First-principles data

| Compound | Space group | Case | lab value | Theory | Remark | Result |
|---|---|---|---|---|---|---|
| tetragonal Al5 Cu4 Mn1 | P4/mmm | -2.25% biaxial strain in the (100) plane | - | PBEsol+DMFT | - | largest lasting moment of a d shell in the paramagnet 1.106 μB; largest instantaneous moment of a d shell 2.113 μB; mass enhancement of the quasiparticles 1.982 |
| rock-salt VN | - | at 8 GPa | VN (Fm-3m) at ambient pressure: volume 8.82 Å³/atom (293 K, diffraction) | GFN1-xTB (tight binding) | - | volume 7.9 Å³/atom |
| monoclinic Ag1 Au1 In4 Ni2 | P2/m | - | - | WC | - | energy of formation 0.00 eV/atom |
| rhombohedral Hg1 N3 O6 Tl1 | R3 | - | - | SG4 | doubtful | hole mass (harmonic mean over directions) 1.318 m_e |
| tetragonal C1 Fe2 Sn1 W1 | P4/mmm | on the lattice of Fe2CrCSn | - | HSE | - | transverse speed of sound in a polycrystal 2.970 km/s; elastic Debye temperature 404.7 K |
| Mo2SSe3 | Cm | - | - | PET-OMat-S (machine-learned potential) | doubtful: it includes the strain energy of another functional's geometry | energy of formation -0.59 eV/atom |
| trigonal Mg2 Sr1 Te3 | P-3m1 | - | - | optB88-vdW | - | mean electron mass 0.26 m_e |
| tetragonal Ag2 Fe1 Ni1 | P4mm | - | - | PBEsol+SOC | - | net moment 0.84 μB/atom |
| rhombohedral Co1 Ge2 Ni1 Si2 | R3m | +3% biaxial strain in the (0001) plane | - | r²SCAN | - | density of states within about 0.2 eV of the Fermi level 0.218 states/eV per atom; mean in-plane stress, positive in tension 7.714 GPa |
| 2H-NbSe2 | P63/mmc | -1% uniaxial strain along [11-20] | unstrained NbSe2 (P63/mmc): band gap 0 eV (a metal, no gap) | HSE06+D3(BJ) | - | calculated band gap 0.00 eV |
| cubic Al1 Mn1 | Pm-3m | - | - | r²SCAN | - | volume 14.0 Å³/atom |
| orthorhombic Ag1 Al1 Se2 | Amm2 | - | - | r2SCAN+D3(BJ) | doubtful: it includes the strain energy of another functional's geometry | energy relative to the I-42d order 157.2 meV/atom |
| rhombohedral I6 Rb1 Ta1 | R-3m | - | - | LMBJ | - | hole mass (harmonic mean over directions) 1.804 m_e |
| monoclinic C8H6Se2 | P21/c | - | - | rVV10 | - | energy of formation 0.08 eV/atom |
| tetragonal Cs1 K1 Pb2 Tl2 | P4mm | - | - | PET-MAD-S 1.6 (machine-learned potential) | - | bulk modulus 13 GPa |
| 2H-ScCuO2 | P63/mmc | - | a = 3.219, c = 11.404 Å (300 K, diffraction) | GGA-PBEsol | - | lattice constant a 3.200 Å; lattice constant c 11.30 Å; density 4.656 g/cm³; mean distance to the nearest neighbour 1.888 Å |
| hexagonal Co1 La6 Sn2 | P-62m | - | - | r2SCAN+rVV10 | - | energy of formation -0.48 eV/atom |
| orthorhombic Ag1 Zr2 | Cmmm | on the lattice of Ti2Ag | - | GGA-PBEsol | - | density of states within about 0.2 eV of the Fermi level 1.307 states/eV per atom |
| Si2CN4 | Aea2 | +1% uniaxial strain along [010], other dimensions held | - | GFN1-xTB (tight binding) | - | energy relative to the unstrained cell 1.488 meV/atom; uniaxial stress, positive in tension 3.328 GPa |
| pyrochlore Bi2Ir2O7 | - | +1.5% biaxial strain in the (111) plane | - | r2SCAN-L | - | volume 13.0 Å³/atom |
| Cs2TlCrF6 | Fm-3m | - | - | LDA+U | - | net moment 0.30 μB/atom |
| orthorhombic C1 Ca2 O4 | Pnma | - | - | HSE | - | calculated smallest direct gap 5.609 eV |
| CdZn6Se7 | R3m | - | - | HSE | - | lattice constant a 4.070 Å; lattice constant c 70.11 Å; density 5.239 g/cm³; mean distance to the nearest neighbour 2.477 Å |
| trigonal Al1 Ge1 P1 S1 | P3m1 | - | - | rev-vdW-DF2 | - | mean electron mass 0.47 m_e |